Simulation summary

We ran RPBE on beta-Co and found that its θD^el is 485.4 K. Experiment gives it a Debye temperature of 410 K (cubic). When VO2 in I4/mmm (+1% biaxial strain in the (100) plane) is calculated with r²SCAN, the cell volume per atom is 23 Å³ per atom. Experiment gives unstrained VO2 (P21/c) a volume of 9.79 Å³/atom (diffraction).